NaBaAgVSe₄ in I4̄ by HISS -> volume 27 Å³/atom
RuB2 in Pmmn, +0.5% biaxial strain in the (100) plane by DFT-HSE06 -> volume 9 Å³/atom; vs measured: unstrained RuB2 (Pmmn): volume = 8.97 Å³/atom (diffraction)
ZnHg3Te4 in Amm2 by DFT (LDA) -> volume 32 Å³/atom
Zr₂Co₂BiSb in P4̄m2, m/n superlattice, m = 1, n = 1 by vdW-DF2 -> volume 21 Å³/atom
Sn2O3 in P21/c, -0.75% biaxial strain in the (001) plane by PET-OMAD-S (machine-learned potential) -> volume 14 Å³/atom
KCd₂InTe₄ in I4̄2m by DFT-r2SCAN -> volume 39 Å³/atom
Zr4Ta4HgAu3 in I4mm by DFT-r2SCAN -> volume 19 Å³/atom
Ca₃BAsO₃ in P6₃/mmc by SCAN+rVV10 -> volume 17 Å³/atom
BeSiB in F-43m by r2SCAN+SOC -> volume 10 Å³/atom
AgHf₂Ti in P4/mmm by DFT-PBEsol -> volume 19 Å³/atom
Li2AlH5 in P4/mmm by r2SCANh -> volume 10 Å³/atom
Zr₂TiSe₃Te₃ in P3m1 by rVV10 -> volume 28 Å³/atom
cotunnite (PbCl₂), at 4 gigapascals by DFT (LDA) -> volume 22 Å³/atom; vs measured: PbCl2 (Pnma) at ambient pressure: volume = 25.91 Å³/atom (diffraction)
β-HgS in F-43m, -1% uniaxial strain along [001] by DFT-PBEsol -> volume 26 Å³/atom; vs measured: unstrained HgS (F-43m): volume = 25.05 Å³/atom (diffraction)
Ti2VAu in P42/mmc by DFT-PBEsol -> volume 15 Å³/atom
NbNiPt in C2/c by DFT-r2SCAN -> volume 14 Å³/atom